Computed values

| Compound | Space group | System | Functional | Result | expt. |
|---|---|---|---|---|---|
| Ga2AlAs3 | I-4m2 | - | PBE | unit cell dimension a 4.077 angstrom; unit-cell parameter c 17.22 angstrom; theoretical density 4.539 g/cm^3; average distance from each atom to its closest neighbor 2.490 angstrom; shortest interatomic contact 2.484 angstrom | - |
| cubic BaSnO3 | Pm-3m | Tl substituting for Ba, 1 in 8 | PBEsol | unit cell dimension a 4.127 angstrom; average bond length at the dopant site (12 nearest neighbors) 2.917 angstrom; ΔV_atom/V_atom -0.588 % | - |
| C16 Zr2Ni | I4/mcm | Ag substituting for Ni, 25% Ag | PBE | unit cell dimension a 6.614 angstrom; unit-cell parameter c 5.271 angstrom; average bond length at the dopant site (10 nearest neighbors) 2.834 angstrom; ΔV_atom/V_atom 4.143 % | - |
| cubic Li₃Bi | Fm3̄m, no. 225 | - | PBEsol | unit cell dimension a 6.674 angstrom | a = 6.706 Å (powder X-ray diffraction) |
| Mg₂HgZnS₄ | Pm, no. 6 | - | PBEsol | unit cell dimension a 6.868 angstrom; lattice constant b 3.981 angstrom; unit-cell parameter c 6.941 angstrom; theoretical density 4.117 g/cm^3; average distance from each atom to its closest neighbor 2.394 angstrom; mean interatomic distance between mercury and its 4 nearest neighbouring atoms 2.532 angstrom | - |
| Ge₃SiO₈ | P2/m, no. 10 | - | PBEsol | unit cell dimension a 4.374 angstrom; lattice constant b 2.844 angstrom; unit-cell parameter c 8.771 angstrom; theoretical density 5.691 g/cm^3; average distance from each atom to its closest neighbor 1.846 angstrom; β (conventional cell) 90.32 ° | - |
| Tl₃NbS₂Se₂ | Fmm2, no. 42 | - | PBE | unit cell dimension a 10.82 angstrom; lattice constant b 11.59 angstrom; unit-cell parameter c 7.970 angstrom; theoretical density 6.170 g/cm^3; average distance from each atom to its closest neighbor 2.646 angstrom; mean interatomic distance between niobium and its 4 nearest neighbouring atoms 2.355 angstrom | - |
| LiNiGa₂ | Fm3̄m, no. 225 | Cu_Ni center, sublattice concentration 1/8 | r2SCAN | unit cell dimension a 5.856 angstrom; average bond length at the dopant site (8 nearest neighbors) 2.585 angstrom; ΔV_atom/V_atom 0.956 % | - |
| NiAs-type NiBi | - | Pb_Bi center, sublattice concentration 1/16 | PBEsol | unit cell dimension a 4.105 angstrom; unit-cell parameter c 5.160 angstrom; average bond length at the dopant site (6 nearest neighbors) 2.707 angstrom; ΔV_atom/V_atom -0.130 % | - |
| SnSiO₄ | P2, no. 3 | In_Sn center (site 2 of 2), sublattice concentration 1/6 | PBE | unit cell dimension a 5.213 angstrom; lattice constant b 5.821 angstrom; unit-cell parameter c 9.887 angstrom; average bond length at the dopant site (4 nearest neighbors) 2.038 angstrom; ΔV_atom/V_atom 0.867 % | - |
| Ba₂TiSnO₆ | Fm3̄m, no. 225 | In_Sn center, sublattice concentration 1/4 | PBE | unit cell dimension a 8.229 angstrom; average bond length at the dopant site (6 nearest neighbors) 2.179 angstrom; ΔV_atom/V_atom 1.163 % | - |
| In3GaSe3S | P3m1 | Cd substituting for In (next to 1 In and 3 S), 16.7% Cd | PBE+D3(BJ) | unit cell dimension a 3.961 angstrom; unit-cell parameter c 16.07 angstrom; average bond length at the dopant site (4 nearest neighbors) 2.531 angstrom; ΔV_atom/V_atom 0.256 % | - |
| Ni₄AuCuSn₂ | R3̄m, no. 166 | Co_Ni center (next to 3 Au, 1 Cu, 6 Ni and 4 Sn), 6.25% Co doping | r2SCAN | unit cell dimension a 4.246 angstrom; unit-cell parameter c 21.05 angstrom; average bond length at the dopant site (14 nearest neighbors) 2.800 angstrom; ΔV_atom/V_atom -0.110 % | - |
| LiMgPdHg | F4̄3m, no. 216 | Au_Hg center, sublattice concentration 1/8 | PBE | unit cell dimension a 6.503 angstrom; average bond length at the dopant site (8 nearest neighbors) 2.790 angstrom; ΔV_atom/V_atom -0.775 % | - |
| Hf₂Zr₃AlN₆ | C2, no. 5 | - | PBEsol | unit cell dimension a 5.478 angstrom; lattice constant b 9.503 angstrom; unit-cell parameter c 5.465 angstrom; theoretical density 9.185 g/cm^3; average distance from each atom to its closest neighbor 2.153 angstrom; mean interatomic distance between aluminum and its 6 nearest neighbouring atoms 2.105 angstrom | - |
| rhombohedral CrCl₃ | R3̄, no. 148 | - | rVV10 | unit cell dimension a 5.983 angstrom; unit-cell parameter c 17.17 angstrom | a = 5.942, c = 17.333 Å (rhombohedral, single crystal, hexagonal axes, below 240 K transition, X-ray diffraction) |
| calcite-type InBO₃ | - | Si_B center, 12.5% Si doping | r2SCAN | unit cell dimension a 4.903 angstrom; unit-cell parameter c 15.60 angstrom; average bond length at the dopant site (3 nearest neighbors) 1.603 angstrom; ΔV_atom/V_atom 2.742 % | - |
| In₄Se₃S | Cm, no. 8 | - | PBE+D3(BJ) | unit cell dimension a 16.61 angstrom; lattice constant b 3.987 angstrom; unit-cell parameter c 6.902 angstrom; theoretical density 5.343 g/cm^3; average distance from each atom to its closest neighbor 2.609 angstrom; β (conventional cell) 97.94 ° | - |
| BiSbTe3 | R3m | Pb substituting for Bi, 1 in 7 | rVV10 | unit cell dimension a 4.434 angstrom; unit-cell parameter c 31.08 angstrom; average bond length at the dopant site (6 nearest neighbors) 3.273 angstrom; ΔV_atom/V_atom -0.481 % | - |
| Sc₂GaAlO₆ | R3, no. 146 | - | PBE | unit cell dimension a 5.171 angstrom; unit-cell parameter c 13.67 angstrom; theoretical density 4.447 g/cm^3; average distance from each atom to its closest neighbor 1.954 angstrom; mean interatomic distance between scandium and its 6 nearest neighbouring atoms 2.136 angstrom | - |
| MgZnSn₂O₆ | R3, no. 146 | Sb_Sn center (site 2 of 2), sublattice concentration 1/8 | PBE | unit cell dimension a 5.369 angstrom; unit-cell parameter c 14.34 angstrom; average bond length at the dopant site (6 nearest neighbors) 2.067 angstrom; ΔV_atom/V_atom 0.989 % | - |
| Zr₃Ag | P4/mmm, no. 123 | Sc_Zr center (site 1 of 2), -1% equibiaxial strain parallel to (001), Sc doping level 4.17% | PBEsol | unit cell dimension a 4.301 angstrom; unit-cell parameter c 4.408 angstrom; average bond length at the dopant site (12 nearest neighbors) 3.072 angstrom; ΔV_atom/V_atom 0.125 % | - |
| cubic Nb₃Sn | - | - | r2SCAN | unit cell dimension a 5.303 angstrom | a = 5.281 Å (beta-tungsten type, single crystal, cubic phase, above 43 K transformation, x-ray diffraction) |
| TiAsCl | - | nanosheet | PBEsol | unit cell dimension a 3.455 angstrom; thickness d from the bottommost to the topmost atom 3.020 angstrom | - |
| orthorhombic BaTiO₃ | - | K_Ba center, sublattice concentration 1/6 | PBEsol | unit cell dimension a 3.952 angstrom; lattice constant b 5.669 angstrom; unit-cell parameter c 5.690 angstrom; average bond length at the dopant site (12 nearest neighbors) 2.843 angstrom; ΔV_atom/V_atom -0.782 % | - |
| SrH₂ | Fm3̄m, no. 225 | - | PBEsol | unit cell dimension a 5.793 angstrom | - |
| SnSi₃ | P3m1, no. 156 | - | PBEsol | unit cell dimension a 4.013 angstrom; unit-cell parameter c 6.663 angstrom; theoretical density 3.626 g/cm^3; average distance from each atom to its closest neighbor 2.415 angstrom; mean interatomic distance between tin and its 4 nearest neighbouring atoms 2.542 angstrom | - |
| Pb₂CGe | P4̄m2, no. 115 | - | PBEsol | unit cell dimension a 3.986 angstrom; unit-cell parameter c 6.226 angstrom | - |
| NaBiS2 | R-3m | As substituting for S, 1 in 14 | r2SCAN | unit cell dimension a 4.047 angstrom; unit-cell parameter c 20.36 angstrom; average bond length at the dopant site (6 nearest neighbors) 2.931 angstrom; ΔV_atom/V_atom 0.720 % | - |
| Mg₃ZnO₄ | Cmmm, no. 65 | - | PBE | unit cell dimension a 6.037 angstrom; lattice constant b 8.543 angstrom; unit-cell parameter c 3.024 angstrom; theoretical density 4.308 g/cm^3; average distance from each atom to its closest neighbor 2.124 angstrom; mean interatomic distance between magnesium and its 6 nearest neighbouring atoms 2.128 angstrom | - |
| MoS₂ | - | nanosheet | PBE | unit cell dimension a 3.185 angstrom; average distance from each atom to its closest neighbor 2.413 angstrom; thickness d from the bottommost to the topmost atom 3.126 angstrom; mean interatomic distance between sulfur and its 3 nearest neighbouring atoms 2.413 angstrom | - |
| 6H-SiC | P63mc | In substituting for Si (site 1 of 3), 1 in 24 | PBEsol | unit cell dimension a 3.096 angstrom; unit-cell parameter c 15.27 angstrom; average bond length at the dopant site (4 nearest neighbors) 2.117 angstrom; ΔV_atom/V_atom 1.994 % | - |